Calculated properties

## BaSrZrTiO6 (space group F-43m, #216)
DFT (PBE) results
energy of formation: -3.2 eV per atom

## ZnGeO3 (space group C2/c)
DFT (PBE) results
remark: doubtful
hole mass (harmonic mean over directions): 6.088 m_e

## Sn5GeN8 (space group Pm, #6)
DFT (PBEsol) results
remark: doubtful: the cell and its end members may not have kept one structure
energy of mixing from Sn3N4 and Ge3N4 in the P63/m structure: 28.95 meV/atom

## WSSe (space group C2/m, #12), nanosheet, 1 ML
PBE+D3(BJ) results
electron affinity: 3.6 eV

## InAlS3 (space group Cm, #8)
PBE+D3(BJ) results
volume: 21 Å³ per atom

## MnFe6 (space group C2/m, #12)
PET-OMat-S (machine-learned potential) results
remark: without LO-TO splitting
top optical phonon: 305 cm⁻¹

## CuAl2-type Ta2Ni, substitutional Co on the Ni site, doped with 25% cobalt
DFT (PBE) results
density of states within about 0.4 eV of the Fermi level: 0.929 states/eV per atom

## alumotantite (aluminum orthotantalate)
HSE06@PBE results
calculated band gap: 5.3 eV

## CdBr2, Ga substituting for Cd in a sheet, 1 in 12
DFT (PBE) results
substitution energy: 1.1 eV

## Ni3In2Sb2(010) surface (space group Cm, #8), 10.2 Å thick
DFT-LDA results
work function: 4.7 eV

## high-pressure rhombohedral KO3Cl(11-20) surface, 11.4 Å thick
r2SCAN+D3(BJ) results
calculated smallest direct gap: 5.734 eV
observed: bulk KO3Cl (P21/m): band gap 8.0 eV (reflection and photoemission yield spectra)

## In2Al3As4Sb (space group Cm), Si substituting for As (site 4 of 4), 1 in 12
vdW-DF-cx results
calculated gap between filled and empty levels: 0.000 eV